Within HSE06@PBE, 2H-SiC (+0.5% biaxial strain in the (10-10) plane) is found to have a calculated min. direct gap of 5.056 eV. As measured, unstrained SiC (cubic, F-43m) has a smallest direct gap of 6.0 eV (300 K). brucite MgH2O2 [P-3m1] (-0.5% uniaxial strain along [11-20]) was studied in HSE06 hybrid DFT, where its calculated min. direct gap equals 6.416 eV. Within AM05, MgZnO2 [P4/mmm] (+2.4% biaxial strain in the (001) plane) is found to have a V/N of 9.9 Å3/atom. Cu3AlRh2O6 [C2/m] was studied in DFT-LDA, where its E_f equals -1.32 eV per atom. Within MACE-MPA-0 (machine-learned potential), PtAgCu2 [I-4m2] is found to have an elastic constant C44 of 54.39 GPa and a Poisson's ratio (Voigt–Reuss–Hill average) of 0.388. Within PET-OMAD-S (machine-learned potential), ZnSiN2 [R3m] (+1.5% biaxial strain in the (11-20) plane) is found to have an energy difference ΔE with respect to the unstrained lattice of 5.526 meV atom⁻¹ and a half-trace of the in-plane stress tensor (compression negative) of 5.383 GPa. T2-MgAl2C2 was studied in DFT (PBEsol), where its calculated min. direct gap equals 2.895 eV. KLiTe [P4/nmm] was studied in r2SCAN meta-GGA, where its calculated bandgap energy equals 3.10 eV. LuZr2B6 [R-3m] was studied in DFT (PBEsol), where its polycrystalline longitudinal sound velocity equals 8.405 km/s, its polycrystalline transverse sound velocity equals 5.492 km/s and its θD from elastic constants equals 823.2 K. Within DFT (PBE), zinc-blende ZnS [F-43m] is found to have an incompressibility of 71 GPa. In the lab, ZnS (F-43m) shows a bulk modulus of 76.6 GPa (β). Within MACE-MPA-0 (machine-learned potential), ZrNbN [P3m1] (remark: without LO-TO splitting) is found to have a highest-frequency Γ mode without LO–TO splitting of 466 1/cm. BaMg2P2 [P-3m1] was studied in DFT (PBEsol), where its crystallographic density Dx equals 3.345 g/cm^3, its mean nearest-neighbour distance equals 2.749 Å, its unit-cell parameter a equals 4.348 Å, its unit-cell parameter c equals 7.518 Å and its average Mg-site bond length (4 nearest neighbors) equals 2.625 Å. In experiments on it, a = 4.367 Å (powder, Guinier X-ray diffraction).